Simulation summary

Calculations on rhombohedral Hf3W3Ga2 (R32) (+1.5% (0001) biaxial strain) with AM05 yield a mean density of states in a window of roughly ±0.2 eV centred on E_F of 0.996 states/eV per atom.
With DFT (PBE), we obtain for orthorhombic perovskite BaTiO3 a frequency of the lowest Γ-point optical mode (negative values denote imaginary frequencies) of -48.87 1/cm.
With DFT (PBEsol), we obtain for monoclinic AlNbO4 (uniaxial [100] strain of +2.4%, laterally clamped) a ΔE vs. the undeformed cell of 5.477 meV atom⁻¹ and an axial stress under uniaxial loading (tensile positive) of 6.543 GPa.
With DFT (PBEsol), we obtain for cubic FeCoPd2 (Fm-3m) a cell volume per atom of 13.1 Å³/atom.
With AM05, we obtain for Fe3CoB4 (Imm2) a mean density of states in a window of roughly ±0.2 eV centred on E_F of 0.609 states/eV per atom, a spin polarization near the Fermi level of -58.59 % and a largest local spin magnetic moment μ_spin of 1.544 μ_B.
With r2SCAN+rVV10, we obtain for tetragonal Mg2ZrTiO6 (P4/mmm) (remark: doubtful) a directionally averaged hole effective mass (harmonic mean) of 1.560 m_0.
With PBE+D3(BJ), we obtain for monoclinic W2S3Se (P21/m) a cell volume per atom of 18.0 Å³/atom.
With PET-OMAD-S (machine-learned potential), we obtain for stannite Cu2CdSnSe4 (I-42m) a cell volume per atom of 24.0 Å³/atom. Experiment gives Cu2CdSnSe4 (I-42m) a volume of 24.26 Å³/atom (diffraction).
Calculations on tetragonal Pb2NbZrO6 (P4/mmm) with DFT (PBEsol) yield a unit-cell edge length a of 4.091 Å, a c-axis length of 8.188 Å, a theoretical density of 8.418 g/cm^3 and a nearest-neighbor distance averaged over all atoms of 2.198 Å.
Calculations on tetragonal V3PdCu3Mg (P4mm) (+2.4% biaxial (001) strain at constant perpendicular cell length) with DFT (PBE) (remark: doubtful: the average over energy may be far from the value at the Fermi level itself, and can even change the other way) yield a mean density of states in a window of roughly ±0.2 eV centred on E_F of 0.604 states/eV per atom.
Calculations on orthorhombic AlTaO4 (Cmc21) (sheared by +2.25% between the [001] and [010] axes) with r2SCAN meta-GGA (remark: doubtful) yield a directionally averaged hole effective mass (harmonic mean) of 1.317 m_0.
Calculations on RuO2 (P42/mnm) with MACE-MPA-0 (machine-learned potential) yield a cell volume per atom of 11.0 Å³/atom. As measured, it has a volume of 10.45 Å³/atom (diffraction).
With LAK, we obtain for hexagonal-diamond Ge (P63/mmc) a frequency of the lowest Γ-point optical mode (negative values denote imaginary frequencies) of 64.49 1/cm.
Calculations on hexagonal PdCo5 (P-6m2) with DFT-LDA yield a mean density of states in a window of roughly ±0.2 eV centred on E_F of 0.867 states/eV per atom, a spin polarization near the Fermi level of -52.80 % and a largest local spin magnetic moment μ_spin of 1.641 μ_B.
With LAK, we obtain for cubic In4As3N (P-43m) an E_form of -0.24 eV atom⁻¹.
Calculations on GeSiO4 (P-4m2) (at 5 GPa) with DFT (PBEsol) yield a cell volume per atom of 10.0 Å³/atom.
With DFT-LDA, we obtain for TiVI6 (P-31m) (-0.5% uniaxial strain along [0001]) a calculated E_g of 0.00 eV.
With DFT (PBEsol), we obtain for PtNi3Si4 (Amm2) a cell volume per atom of 12.1 Å³/atom.
With DFT-LDA, we obtain for hexagonal InB2As3 (P-6m2) a mean density of states in a window of roughly ±0.4 eV centred on E_F of 0.301 states/eV per atom.
Calculations on rhombohedral Ta2Co3Ag (R-3m) with DFT (PBE) yield a theoretical density of 12.88 g/cm^3, a nearest-neighbor distance averaged over all atoms of 2.582 Å, a unit-cell edge length a of 4.887 Å, a c-axis length of 12.09 Å and a mean distance d_avg of the 16 nearest atoms from the Ta site of 2.907 Å.
With DFT-LDA, we obtain for orthorhombic HfTi3Si4 (Pmn21) (-1.5% (001) biaxial strain) a ΔE vs. the undeformed cell of 7.865 meV atom⁻¹ and an average in-plane stress (tensile positive) of -5.632 GPa.
Calculations on monoclinic TaVO5 (P21/m) (uniaxial strain ε = +1% along [100]) with DFT (PBE) yield an electron effective mass of 2.35 m_0.
Calculations on rhombohedral Mg2SnGeO6 (R3) (4 GPa) with HSE06 hybrid DFT yield a calculated E_g (direct) of 5.260 eV.
Calculations on Ba2LaNbO6 (C2/m) (-2.4% biaxial strain in the (010) plane) with AM05 (remark: doubtful) yield an electron effective mass of 0.75 m_0.